orthorhombic InS [Pnnm], +1.5% shear strain between [100] and [001] | PBEsol | calculated band gap E_g 0.83 eV [expt.: unstrained InS (Pnnm): band gap 1.9 eV (single crystal, 300 K, optical measurements)]